crystal & symmetry & system & theory & remark & result & experiment \\
\hline
Ge$_2$SbAuTe$_5$ & P3m1, #156 & - & optB88-vdW & - & electronic density of states near the Fermi level (within about 0.4 eV) 0.523 states/eV per atom & - \\
SnBiSbTe$_4$ & R3m, #160 & 2D slab, 2-layer & HSE03 & doubtful & ionization potential (IP) 5.0 eV & - \\
Ga2Al2N3As & P3m1 & Zn substituting for Ga (4-fold site), 1 in 8 & MACE-MPA-0 (machine-learned potential) & - & energy of substitution 0.0 eV & - \\
ZrTiH4 & C2/m & Hf substituting for Zr, 1 in 4 & PET-MAD-S 1.6 (machine-learned potential) & doubtful & energy of substitution 0.2 eV & - \\
(110)-oriented Fe$_2$PtNi surface & Pmmm, #47 & 6.4-Å-thick slab & DFT (PBE) & - & electron work function 5.0 eV & - \\
(010)-oriented monoclinic HfO$_2$ surface & P2$_1$/c, #14 & 10.3-Å-thick slab & MACE-MPA-0 (machine-learned potential) & - & E$_{surf}$ 2.4 J m-2 & - \\
WMoIrCo$_2$Cu$_3$ & Pm, #6 & - & r2SCAN meta-GGA & - & crystal density 12.83 g/cm^3; average nearest-neighbor distance 2.487 angstrom; cell length a 5.142 angstrom; cell length b 4.266 angstrom; lattice parameter c 5.205 angstrom; cell angle beta (conventional cell) 117.8 ° & - \\
(110)-oriented body-centered cubic Au surface & - & 7.0-Å-thick slab & EAM (force field) & - & E$_{surf}$ 1.2 J m-2 & Au (Fm-3m): mean surface energy 1.41 J/m² (at melting point, in vacuum, zero creep) \\
ordered In$_{0.8}$Ga$_{0.2}$As & R3m, #160 & P-for-As substitution (P$_{\mathrm{As}}$) (site 3 of 5), 1 out of 20 & PET-OMat-S (machine-learned potential) & - & energy of substitution 0.1 eV & - \\
NbWMo$_2$S$_8$ & P3m1, #156 & neutral W on the Mo site (W$_{\mathrm{Mo}}$) (site 1 of 2), 36-atom host supercell, chemical potentials taken from the elemental phases & MACE-MPA-0 (machine-learned potential) & doubtful: it includes the strain energy of another functional's geometry & formation enthalpy 0.2 eV & - \\
SnF4 & I4/mmm & sheet, 1 layer & PET-MAD-S 1.6+D3(BJ) (machine-learned potential) & - & energy of cleavage 0.5 J m-2 & - \\
NaAgCl2 & P3m1 & Zn substituting for Ag (site 2 of 3), 1 in 9 & DFT-LDA & doubtful: it includes the strain energy of another functional's geometry & energy of substitution 0.7 eV & - \\
(111)-oriented bcc Fe surface & - & 4.1-Å-thick slab & DFT (PBE) & - & electron work function 3.9 eV & work function 4.81 eV ((111) face) \\
K2S & Fm-3m & (111) surface, 8.6 Å film & HSEsol & - & calculated band gap 2.9 eV & - \\
Zn$_2$HfSnO$_6$ & R3, #146 & neutral Hf vacancy (V$_{\mathrm{Hf}}$), supercell of 40 atoms & DFT (PBE) & - & net spin magnetic moment per cell 4 Bohr magnetons; largest local spin magnetic moment μ$_{spin}$ 0.388 Bohr magnetons & - \\
Ba$_2$SnPbHf$_4$O$_{12}$ & Pmm2, #25 & - & revPBE & doubtful: it includes the strain energy of another functional's geometry & formation enthalpy -2.8 eV atom⁻¹ & - \\
rock-salt NbC & Fm-3m & (001) surface, 11.2 Å film & PW91 & doubtful: it includes the strain energy of another functional's geometry & E$_{surf}$ 1.3 J m-2 & NbC (Fm-3m): mean surface energy 2.35 J/m² \\
GaAlN2 & P3m1 & - & HSE06 hybrid DFT & - & calculated largest energy gap near the Fermi level 4.050 eV; calculated electronic gap between occupied and empty levels 4.050 eV & - \\
In$_3$Al$_2$GaN$_6$ & P31m, #157 & - & PET-OMat-S (machine-learned potential) & - & polycrystalline shear modulus in the Voigt-Reuss-Hill approximation 78.22 GPa; modulus of elasticity (Hill average) 198.6 GPa; highest zone-center phonon frequency of the computed cell 684.3 cm^-1; alloy formation enthalpy from the P3m1 parent compounds InGaN$_2$ and InAlN$_2$ -1.463 meV per atom; ν$_H$ 0.270; Vickers hardness predicted by an empirical model 11.81 GPa & - \\
wurtzite GaAs & P63mc & (11-20) surface, 6.0 Å film & PBE+D3 & doubtful: it includes the strain energy of another functional's geometry & E$_{surf}$ 0.7 J m-2 & GaAs (F-43m): surface energy 0.73 J/m² (single crystal, (110) face, indentation bend fracture) \\
CuHfTiSb$_3$ & Pmm2, #25 & neutral Cu interstitial (Cu$_{\mathrm{i}}$), 24-atom host supercell, chemical potentials taken from the elemental phases & SevenNet-0 (machine-learned potential) & - & formation enthalpy 0.4 eV & - \\
Hf3ZrN4 & Cm & - & DFT (PBE) & - & cell length a 6.335 angstrom; cell length b 10.93 angstrom; lattice parameter c 3.167 angstrom; crystal density 11.94 g/cm^3; average nearest-neighbor distance 2.274 angstrom; mean Zr–neighbor distance (6 nearest neighbors) 2.298 angstrom & - \\
CdSe2O5 & C2/c & (001) surface, 7.8 Å film & CHGNet 0.3.0+D3(BJ) (machine-learned potential) & - & E$_{surf}$ 0.3 J m-2 & - \\
(010)-oriented TiGeSi surface & Fdd2, #43 & 6.5-Å-thick slab & DFT (PBEsol) & - & electronic density of states near the Fermi level (within about 0.2 eV) 0.975 states/eV per atom & - \\
(100)-oriented LaTeF surface & P4/nmm, #129 & 6.4-Å-thick slab & HSE06 hybrid DFT & - & calculated band gap 1.6 eV & - \\
(100)-oriented ordered Cd$_{0.2}$Zn$_{0.8}$Se surface & I$\bar{4}$m2, #119 & 6.1-Å-thick slab & PET-OMat-S+D3(BJ) (machine-learned potential) & - & E$_{surf}$ 0.5 J m-2 & - \\
Al$_4$SiO$_8$ & C2/m, #12 & - & DFT (PBE) & - & harmonic mean of the directional hole effective masses 4.445 m_0 & - \\
Li$_3$Cl$_2$I & I4/mmm, #139 & - & HSE06 hybrid DFT & - & calculated band gap 5.7 eV & - \\
2H-TaS$_2$ & - & 2D slab, layer count 1 & DFT-LDA & - & electronic density of states near the Fermi level (within about 0.2 eV) 0.741 states/eV per atom & - \\
(100)-oriented SrCdSbF surface & P4/nmm, #129 & 8.9-Å-thick slab & GLLB-SC & - & calculated band gap 1.3 eV & - \\
LiErO$_2$ & I4$_1$/amd, #141 & - & SevenNet-l3i5+D3(BJ) (machine-learned potential) & - & formation enthalpy -3.1 eV atom⁻¹ & - \\
Ta$_2$F & Fmmm, #69 & neutral F interstitial (F$_{\mathrm{i}}$), supercell of 36 atoms & r2SCAN meta-GGA & - & electronic density of states near the Fermi level (within about 0.4 eV) 0.570 states/eV per atom & - \\